DFT results

| crystal | space group | case | method | remark | result | observed |
|---|---|---|---|---|---|---|
| Ga3AlN4 | Cm | -3% biaxial strain in the (010) plane | DFT-PBE | - | atomic volume 11 Å³/atom | - |
| Ba3ZrTi2O9 | Pmm2 | +1% uniaxial strain along [001] | DFT (r2SCAN) | - | electron effective mass m* 0.81 m_0 | - |
| Li4SrN2 | I41/amd | - | DFT-PBEsol | - | atomic volume 14 Å³/atom | - |
| Co2ZrSi2 | I4/mmm | - | MACE-MPA-0 (machine-learned potential) | - | atomic volume 14 Å³/atom | - |
| high quartz (silicon(IV) oxide) | - | - | DFT (LDA) | - | calculated E_gap 5.5 eV | SiO2 (amorphous): band gap = 8.9 eV (approximate) |
| ZrSi2O6 | C222 | at 2 GPa | SevenNet-l3i5 (machine-learned potential) | - | atomic volume 17 Å³/atom | - |
| Pb2SSe | P3m1 | on the lattice of Hg2SSe | DFT-PBE | - | average nearest-neighbor distance 2.626 Å; mean Pb-site bond distance (CN = 4) 2.665 Å | - |
| Sr2HfZrO6 | Amm2 | at 12 GPa | DFT-PBE | - | cell length a 8.133 Å; b-axis lattice constant 5.750 Å; unit-cell parameter c 5.752 Å; D_calc 6.679 g/cm3; average nearest-neighbor distance 2.177 Å | - |
| SnPtS4 | P2/m | - | PBE+D3(BJ) | - | atomic volume 20 Å³/atom | - |
| Ga2Al2AsP3 | Fmm2 | - | PBE+D4 | - | electron effective mass m* 0.34 m_0 | - |
| rhombohedral cesium tribromogermanate | - | -1% biaxial strain in the (0001) plane | DFT-PBE | - | atomic volume 39 Å³/atom | - |
| dibasic sodium phosphate | P21 | +0.5% uniaxial strain along [010] | DFT (r2SCAN) | - | cell length a 5.358 Å; b-axis lattice constant 6.849 Å; unit-cell parameter c 5.426 Å; D_calc 2.635 g/cm3; average nearest-neighbor distance 1.589 Å; shortest Na–X distance (X in the first shell) 2.274 Å | unstrained Na2HPO4 (nahpoite, P21/m): density = 2.58 g/cm³ (X-ray density from cell) |
| Pb3NAs | Pnma | - | DFT-PBEsol | - | D_calc 10.07 g/cm3; average nearest-neighbor distance 2.601 Å; cell length a 7.023 Å; b-axis lattice constant 10.36 Å; unit-cell parameter c 6.442 Å; mean Pb-site bond distance (CN = 2) 2.548 Å | - |
| Al4PAs3 | Pmm2 | - | LAK | - | electron effective mass m* 0.33 m_0 | - |
| MgZnO2 | Pmc21 | +1.6% uniaxial strain along [100], other dimensions held | PET-MAD-S 1.6 (machine-learned potential) | - | E_strained − E_unstrained 1.883 meV/atom; σ (uniaxial, tension positive) 3.166 GPa | - |
| Hg2SSe | P-4m2 | +1% biaxial strain in the (001) plane, other dimensions held | DFT-PBEsol | doubtful: it includes the strain energy of another functional's geometry | E_strained − E_unstrained 12.92 meV/atom | - |
| magnesium metasilicate | Pbcn | - | SevenNet-0 (machine-learned potential) | - | atomic volume 11 Å³/atom | volume = 10.76 Å³/atom (298 K, diffraction) |
| MnNbS4 | Amm2 | +2.4% biaxial strain in the (100) plane | DFT (LDA) | - | net magnetic moment μ 0.0 μB/atom | - |
| AlCu2InO4 | P-3m1 | - | DFT-PBEsol | - | electron effective mass m* 0.54 m_0 | - |
| Ni3Cd3Te4 | Pm | -1.6% biaxial strain in the (010) plane | DFT-PBEsol | - | D(E) averaged from about 0.2 eV below to about 0.2 eV above EF 0.482 states/eV per atom; E_strained − E_unstrained 2.900 meV/atom; avg. in-plane stress (+ = tension) -1.338 GPa | - |
| aluminum orthoarsenate | I-4 | -3% uniaxial strain along [001], other dimensions held | GW (G₀W₀@PBE) | - | calculated E_gap 7.7 eV | - |
| Sr2FeBiO6 | I4/mmm | - | PBE+U | - | maximum atom-resolved spin moment 4.210 μ_B | - |
| Ti2Ta2NbVC6 | Amm2 | -4.5% uniaxial strain along [001] | revTPSS | - | D(E) averaged from about 0.4 eV below to about 0.4 eV above EF 0.381 states/eV per atom | - |
| sulfurous anhydride | P43212 | - | PET-OMAD-S (machine-learned potential) | - | Hill shear modulus 3.17 GPa; Hill-averaged Young's modulus 7.53 GPa; elastic stiffness coefficient c11 6.65 GPa; elastic stiffness coefficient c12 3.27 GPa; elastic stiffness coefficient c13 2.19 GPa; elastic stiffness coefficient c33 7.61 GPa | - |
| Si3GeSn2 | Imm2 | +1% biaxial strain in the (001) plane | DFT-PBEsol | - | cell length a 4.161 Å; b-axis lattice constant 4.176 Å; unit-cell parameter c 17.38 Å; D_calc 4.337 g/cm3; average nearest-neighbor distance 2.507 Å; shortest Ge–X distance (X in the first shell) 2.458 Å | - |
| ZrGeSi2O8 | Pm | - | DFT-PBEsol | - | atomic volume 9 Å³/atom | - |
| TaW2S5Se | - | atomically thin sheet | DFT-PBEsol | doubtful | workfunction 5.6 eV | - |
| ScLuAl2O6 | P-3m1 | - | DFT-PBE | - | Debye characteristic temperature from elastic data 619.2 K | - |
| hafnium(IV) selenide | Pa-3 | - | rev-vdW-DF2 | doubtful: the gap is so narrow that the bands may be crossed or inverted | calculated direct gap Eg,dir 0.124 eV | HfSe2 (1T, P-3m1): smallest direct gap = 2.02 eV (reflectivity) |
| silver indium ditelluride | R-3m | - | DFT-PBEsol | - | speed of sound (longitudinal, polycrystalline) 3.507 km/s; isotropic aggregate VS 1.760 km/s; Debye characteristic temperature from elastic data 198.2 K | AgInTe2 (I-42d): transverse speed of sound = 1.5 km/s (at room temperature, by ultrasonic pulse-echo, on a polycrystal), Debye temperature = 155.9 K (extrapolated to 0 K); AgInTe2 (diamond-like, I-42d): longitudinal speed of sound = 3.159 km/s (ceramic, ultrasonic resonance interference) |
| HfZrTiN3 | Imm2 | +0.8% biaxial strain in the (001) plane | DFT-PBE | - | cell length a 3.192 Å; b-axis lattice constant 4.516 Å; unit-cell parameter c 9.447 Å; D_calc 8.771 g/cm3; average nearest-neighbor distance 2.218 Å; shortest Ti–X distance (X in the first shell) 2.208 Å | - |
| WMoO4 | P-6m2 | +0.5% uniaxial strain along [1-100] | PBE+D3(BJ) | - | ⟨ε⊥⟩ -0.110 % | - |